| Formula | Space group | Case | Functional | Remark | Result | measured |
|---|---|---|---|---|---|---|
| BaSr2S3 | Immm | lutetium at the strontium position, substituted fraction x = 1/10 | r2SCAN meta-GGA | - | substitutional energy 1.18 eV | - |
| B2 PdCu | - | tantalum at the copper position, substituted fraction x = 1/16 | r²SCAN+SOC | - | mean density of states in a window of roughly ±0.4 eV centred on E_F 0.388 states/eV per atom | - |
| TiSe2S | P2_1/m | - | r²SCAN+D3(BJ) | - | cell volume per atom 20.4 Å³ per atom | - |
| Al | I4/mmm | (110) surface, 22.0 Å film | optB86b-vdW | - | electron work function 4.42 eV | Al (fcc, Fm-3m): work function = 4.06 eV ((110) face) |
| Ag3Al5 | P-4m2 | zinc at the silver position (next to 4 Ag and 8 Al), substituted fraction x = 1/12 | r²SCAN+SOC | - | substitutional energy 0.09 eV | - |
| NiCuSn2 | P-3m1 | indium at the tin position, substituted fraction x = 1/18 | HSE06 hybrid DFT | - | mean density of states in a window of roughly ±0.4 eV centred on E_F 0.301 states/eV per atom | - |
| Ba2CrNbO6 | Fm-3m | cobalt at the chromium position, substituted fraction x = 1/4 | rVV10 | not the ground state | total spin moment m_s of the cell 9.001 Bohr magnetons; maximum atom-resolved spin moment 2.578 Bohr magnetons | - |
| Pd7InGe2 | I4/mmm | - | GGA-PBEsol | - | lowest zone-center optical phonon frequency (negative if imaginary) 72.81 cm^-1 | - |
| ZnV2O4 | P3m1 | neutral oxygen self-interstitial, 42-atom simulation cell, with respect to the elemental phases | r2SCAN meta-GGA | - | formation energy -0.05 eV | - |
| Ca4AuSnN2 | Amm2 | (010) surface plane, film 8.7 angstroms in thickness | optB88-vdW | - | electron work function 3.14 eV | - |
| ZrSnSe4 | P21/m | sheet, 1 layer | HSE06+D3 | - | energy of cleavage 0.22 J/m² | - |
| TiFe2Rh | - | (110) thin film, approximately 8 Å thick, with Mn on the outermost Fe sites | r2SCAN meta-GGA | doubtful | mean density of states in a window of roughly ±0.2 eV centred on E_F 0.737 states/eV per atom; spin polarisation in the vicinity of the Fermi level -29.06 %; maximum atom-resolved spin moment 3.848 Bohr magnetons | - |